Simulation summary

When geikielite (MgTiO3) is calculated with rigid-ion Morse (force field), the volume is 10.6 Å³ per atom. Measurements on MgTiO3 (R-3) find a volume of 10.25 Å³/atom (diffraction).
When a neutral C-on-Si antisite (next to 4 Ge) in Si2Ge5C (space group P3m1) (32-atom cell) is calculated with PBE, the density of states within about 0.4 eV of the Fermi level is 0.121 states/eV per atom.
We ran PBE+D3(BJ) on YCl3 (space group C2/m) and found that its volume is 29.5 Å³ per atom. When it is measured, the volume is 31.05 Å³/atom (diffraction).
When neutral interstitial gallium (Ga_i) in InGaAl4P4As2 (space group C2) (48-site supercell, all Δμ = 0 relative to the elemental phases) is calculated with PBEsol (remark: doubtful), the defect formation energy is 2.86 eV.
We ran PW91 on the (11-20) surface of PtSeTe (space group P3m1) (9.8 Å film) (remark: doubtful: it includes the strain energy of another functional's geometry) and found that its surface energy is 0.89 J/m².
We ran PBEsol on niobium at the tantalum position (Nb_Ta) (6-fold site) in Ti3Ta3Al2C4 (space group P-3m1) (sublattice concentration 1/12) and found that its lattice constant a is 3.078 Å, its lattice constant c is 18.62 Å, its mean distance from the doped site to its 6 nearest neighbours is 2.229 Å and its change in volume per atom is 0.052 %.
We ran MACE-MPA-0 (machine-learned potential) on Ga4Al4N2As5P (space group Cm) and found that its energy of formation is -0.43 eV per atom.
We ran PBE on the (001) surface of Zn2Te3O8 (space group C2/c) (11.5 Å film) (remark: doubtful: it includes the strain energy of another functional's geometry) and found that its surface energy is 0.32 J/m².
We ran PBE on Ti2NbCN2 (space group Immm) (remark: without LO-TO splitting) and found that its top optical phonon is 645 cm⁻¹.
When the (110) facet of B1 PbSe (thickness t = 10.8 Å) is calculated with revPBE (remark: doubtful: it includes the strain energy of another functional's geometry), the surface energy is 0.39 J/m².
When the (11-20) surface of InAlSb2 (space group P3m1) (8.9 Å film) is calculated with HSE06@PBE, the electron affinity is 3.62 eV.
When BaSrF2I2 (space group Imma) is calculated with PET-MAD-S 1.6 (machine-learned potential) (remark: doubtful: it relaxed to a cell whose proportions differ from the given one's by over 8%), the volume is 28.2 Å³ per atom.
When neutral Cu on the B site (next to 1 Cu, 4 Ir and 2 Pd) in Ir2PdCuB2 (space group Cc) (periodic cell with 24 atoms) is calculated with vdW-DF-cx, the density of states within about 0.4 eV of the Fermi level is 0.410 states/eV per atom.
When a neutral Te-on-Cd antisite in CdSn2Te3 (space group P-3m1) (24-atom cell, from the pure elements) is calculated with PBEsol (remark: doubtful), the defect formation energy is 1.05 eV.
We ran PBEsol on a neutral iron vacancy defect (Vac_Fe) (site 1 of 2) in Fe3CoB4 (space group Amm2) (supercell of 24 atoms) and found that its mean outward shift of the defect site's first shell of neighbours is -0.030 Å and its largest shift of a host atom is 0.071 Å.
We ran PBEsol on IrNiGeSi (space group Pmc21) and found that its lowest optical phonon at the zone centre (negative if imaginary) is 101.1 cm⁻¹.